Computed values

DFT (PBEsol) run on GaP, under an applied pressure of 2 GPa (remark: without LO-TO splitting) finished: highest-frequency Γ mode without LO–TO splitting = 367 1/cm; vs experiment: GaP (F-43m) at ambient pressure: highest zone-centre phonon 366 cm⁻¹ (300 K, infrared reflectivity)
DFT (PBEsol) run on AgBiBr6Cs2 double perovskite, under an applied pressure of 3 GPa (remark: without LO-TO splitting) finished: highest-frequency Γ mode without LO–TO splitting = 206 1/cm; vs experiment: AgBiBr6Cs2 (Fm-3m) at ambient pressure: highest zone-centre phonon 175 cm⁻¹ (single crystal, Raman spectroscopy at 532 nm)
r2SCAN meta-GGA run on B2 AlIr (remark: without LO-TO splitting) finished: highest-frequency Γ mode without LO–TO splitting = 294 1/cm
DFT (PBEsol) run on TaNbCN (P3m1) (remark: without LO-TO splitting) finished: highest-frequency Γ mode without LO–TO splitting = 664 1/cm
DFT (PBE) run on Al2CuRh (P4/mmm) (remark: without LO-TO splitting) finished: highest-frequency Γ mode without LO–TO splitting = 354 1/cm
DFT (PBEsol) run on TaIrCo2 (P4/mmm) (remark: without LO-TO splitting) finished: highest-frequency Γ mode without LO–TO splitting = 246 1/cm
DFT (PBEsol) run on ordered Sn0.5Si0.5O2 (I4_1/amd) (remark: without LO-TO splitting) finished: highest-frequency Γ mode without LO–TO splitting = 983 1/cm
DFT (PBEsol) run on Na3As-type Li3P (remark: without LO-TO splitting) finished: highest-frequency Γ mode without LO–TO splitting = 492 1/cm